Computed values

We ran PET-OMat-S (machine-learned potential) on ordered Ta0.5Nb0.5Al3 (space group C2/m, monoclinic) and found that its shear modulus (VRH average) is 91.82 GPa and its modulus of elasticity (Hill average) is 221.8 GPa.
When β-Si3N4 is calculated with HSE06@PBE, the calculated largest Eg near the Fermi energy is 5.796 eV and the calculated energy of the lowest unoccupied state relative to the highest occupied state is 5.796 eV. Measurements on Si3N4 (amorphous) find a band gap of 5.0 eV (stoichiometric).
When the (11-20) surface of InGaSbBi (space group R3m) (6.8 Å film) is calculated with PBEsol, the average nearest-neighbor distance is 2.739 Å, the separation of the film's two opposite outermost atomic planes is 5.326 Å and the separation of the closest pair of atoms is 2.665 Å.
We ran LDA on Na2PS3 (space group C2/m, monoclinic) and found that its calculated direct band gap is 2.900 eV.
When a neutral Cu interstitial in cubic perovskite CsCdF3 (space group Pm-3m) (40-atom cell, from the pure elements) is calculated with PBE, the ΔEf is 3.88 eV.
We ran PET-MAD-S 1.6 (machine-learned potential) on the (11-20) face of WC-type NbN (space group P-6m2, hexagonal) (film thickness 8.8 Å) and found that its surface energy γ is 3.31 J/m2.
We ran PBEsol on η-MgZn2 (space group P63/mmc) and found that its calculated band gap is 0.00 eV. Experimentally, it has a band gap of 0 eV (metallic, no gap).
We ran HSE06@PBE on the (001) face of pyrite-type SnO2 (space group Pa-3, cubic) (film thickness 10.2 Å) and found that its VBM depth below vacuum is 8.61 eV. In experiments on SnO2 (rutile, P42/mnm), the ionisation energy is 8.5 eV.
When the (100) surface of CoNiSi4 (space group C2/m) (6.2 Å film) is calculated with PBEsol, the workfunction is 5.04 eV.
We ran HSE06@PBE on the (010) surface of CsCNO (space group Pnma) (9.6 Å film) and found that its VBM depth below vacuum is 6.50 eV.
When the (11-20) face of Ga2InAs2Sb (space group P3m1, trigonal) (film thickness 4.2 Å) is calculated with LDA, the calculated direct band gap is 1.541 eV.
We ran PBE on a neutral Ni-on-Mn antisite in MnFeNi (space group I4mm) (54-atom cell) and found that its average outward breathing displacement of the defect's nearest neighbours is -0.011 Å and its greatest distance moved by any host atom is 0.053 Å.
We ran PBEsol on MnTaGe4 (space group C2/m, monoclinic) and found that its D(E) averaged from about 0.2 eV below to about 0.2 eV above EF is 0.383 states/eV per atom, its spin polarization near the Fermi level is 8.96 % and its largest on-site spin moment is 1.333 μ_B.
When ordered Hf0.5Zr0.5N (space group P3m1, trigonal) is calculated with PET-OMAD-S (machine-learned potential), the shear modulus (VRH average) is 145.4 GPa, the modulus of elasticity (Hill average) is 366.3 GPa, the single-crystal elastic constant C11 is 435.2 GPa, the single-crystal elastic constant C12 is 139.8 GPa, the single-crystal elastic constant C13 is 187.5 GPa and the single-crystal elastic constant C33 is 387.9 GPa.
When Al4GaInN6 (space group Cm, monoclinic) is calculated with PET-OMat-S (machine-learned potential), the formation enthalpy is -1.00 eV per atom.
We ran revPBE on a v_O[0] center (next to 1 Sb and 2 Zn) in schafarzikite-type ZnSb2O4 (28-atom cell, chemical potentials of the pure elements) (remark: doubtful: it includes the strain energy of another functional's geometry) and found that its ΔEf is 3.10 eV.
When the (110) face of Al2CoMn (space group P4/mmm, tetragonal) (film thickness 5.9 Å) is calculated with r²SCAN (remark: doubtful: it includes the strain energy of another functional's geometry), the surface energy γ is 2.02 J/m2.
When a v_P[0] center (site 3 of 3) in Al2Ga4N3P3 (space group P3m1, trigonal) (36-atom cell, chemical potentials of the pure elements) is calculated with PET-OMat-S+D3(BJ) (machine-learned potential), the ΔEf is 1.09 eV.
When ordered Na0.5Li0.5TaO3 (space group R3, rhombohedral) is calculated with PBE, the average electron effective mass is 0.82 m_0.
When the (001) face of CdO (space group Fm-3m, cubic) (film thickness 9.4 Å) is calculated with LDA, the surface energy γ is 0.95 J/m2. In experiments on CdO (Fm-3m), the mean surface energy is 0.5 J/m² (rough surface enthalpy from heat of dissolution of powder, heat of solution calorimetry).
When Ru9Nb2Ta (space group P4/mmm, tetragonal) is calculated with WC, the D(E) averaged from about 0.4 eV below to about 0.4 eV above EF is 1.139 states/eV per atom.
When a neutral Hf vacancy in HfTiSi4 (space group Amm2) (30-atom cell) is calculated with PBE, the average outward breathing displacement of the defect's nearest neighbours is -0.127 Å and the greatest distance moved by any host atom is 0.232 Å.
When GaFe2PrSb (space group I4mm, tetragonal) is calculated with SevenNet-l3i5 (machine-learned potential) (remark: doubtful: it relaxed to a cell whose proportions differ from the given one's by over 8%), the volume is 18.9 Å³ per atom.
We ran PBEsol on CaZn2AsSb (space group P3m1) and found that its a is 4.270 Å, its unit-cell parameter c is 7.150 Å, its density ρ is 5.406 g/cc, its average nearest-neighbor distance is 2.670 Å and its separation of the closest pair of atoms is 2.572 Å.
When an ultrathin sheet of ordered In0.5Ga0.5S (space group R3m, rhombohedral) (1 monolayer) is calculated with PBE+D3(BJ), the cleavage energy Ecl is 0.29 J/m2.
When a Mg_Zn[0] center in ordered Mg0.75Zn0.25Se (space group R-3m, rhombohedral) (32-atom host supercell) is calculated with PBE+D3(BJ), the calculated largest Eg near the Fermi energy is 0.932 eV and the calculated energy of the lowest unoccupied state relative to the highest occupied state is 0.932 eV.
We ran PET-MAD-S 1.6 (machine-learned potential) on Re2MoO9 (space group P-3m1) and found that its single-crystal elastic constant C44 is 189.0 GPa, its highest Gamma-point phonon wavenumber of the calculated cell is 1019 1/cm, its Poisson's ratio νH in the Hill approximation is 0.284, its longitudinal wave velocity of the polycrystalline aggregate is 7.837 km s⁻¹, its speed of sound (shear waves, polycrystal) is 4.306 km s⁻¹ and its Debye temperature derived from elastic moduli is 603.4 K.
We ran PBE+D3(BJ) on a sheet of In2SeS (space group Cm) (2 layers) and found that its cleavage energy Ecl is 0.31 J/m2.
We ran r²SCAN on the (11-20) face of TaSiC2 (space group R3m, rhombohedral) (film thickness 8.0 Å) and found that its surface energy γ is 1.97 J/m2.
We ran rev-vdW-DF2 on BiSbSe3 (space group R3m, rhombohedral) and found that its frequency of the lowest Γ-point optical mode (negative values denote imaginary frequencies) is 47.36 1/cm.
When a sheet of ZrTiTe2P is calculated with PBEsol, the average nearest-neighbor distance is 2.635 Å, the thickness between the outermost atoms is 6.558 Å, the a is 3.680 Å, the b-axis lattice constant is 6.393 Å, the average bond length from Ti to its 6 closest atoms is 2.652 Å and the average bond length from Zr to its 6 closest atoms is 2.708 Å.
We ran r²SCAN on the (110) face of rock-salt BaSe (space group Fm-3m, cubic) (film thickness 13.9 Å) and found that its EA is 1.96 eV. Experimentally, BaSe (cubic, Fm-3m) has an electron affinity of 0.95 eV (298 K).